Calculated properties

PET-MAD-S 1.6 (machine-learned potential) run on trigonal Ge5Si (space group P3m1, #156), +1% biaxial strain in the (0001) plane finished: lowest optical phonon at the zone centre (negative if imaginary) = 56.98 cm⁻¹
PET-OMat-S (machine-learned potential) run on rhombohedral Cr3TiO6 (space group R3, #146) finished: shear modulus (Hill average) = 89.09 GPa, Young's modulus (Hill average) = 226.6 GPa, elastic constant C11 = 290.4 GPa, elastic constant C12 = 116.8 GPa, elastic constant C13 = 109.5 GPa, elastic constant C33 = 243.5 GPa
PET-OMAD-S (machine-learned potential) run on NaAgHgTe2 (space group P-4m2) finished: lowest optical phonon at the zone centre (negative if imaginary) = 31.71 cm⁻¹
GGA-PBEsol run on monoclinic GeSi3C3Sn (space group C2, #5), +3% biaxial strain in the (001) plane finished: lattice constant a = 10.95 Å, lattice constant b = 4.932 Å, lattice constant c = 9.441 Å, density = 4.498 g/cm³, mean distance to the nearest neighbour = 2.011 Å, shortest distance from Sn to its first shell of neighbours = 2.207 Å
rSCAN run on tetragonal AgZnPt2 (space group P4/mmm, #123) finished: density of states within about 0.2 eV of the Fermi level = 0.423 states/eV per atom
LDA run on NiAs-type beryllium telluride finished: density of states within about 0.2 eV of the Fermi level = 0.152 states/eV per atom, mean Fermi velocity = 5.409 10⁵ m/s
HSE run on orthorhombic PbGeSSe (space group Pmn2_1, #31), +3% shear strain between [001] and [100] finished: theoretical smallest direct gap = 0.771 eV
r²SCAN run on wurtzite cadmium telluride (space group P6_3mc, #186) finished: lowest optical phonon at the zone centre (negative if imaginary) = 28.44 cm⁻¹
GGA-PBEsol run on orthorhombic RuB2 (ruthenium diboride) (space group Pmmn, #59) finished: longest distance from B to its first shell of neighbours = 1.872 Å
LDA run on scheelite-type thallium pertechnetate finished: lowest optical phonon at the zone centre (negative if imaginary) = 50.07 cm⁻¹
LDA (VWN) run on Ruddlesden-Popper Sr2SnO4 (space group I4/mmm), -1.5% biaxial strain in the (001) plane finished: theoretical band gap = 2.59 eV; vs measured: unstrained Sr2SnO4 (Cmce): optical gap 4.6 eV (roughly, at an unstated temperature, by optical absorption)
PET-MAD-S 1.6 (machine-learned potential) run on Mg2AsBr (space group R3m) finished: lowest optical phonon at the zone centre (negative if imaginary) = 49.29 cm⁻¹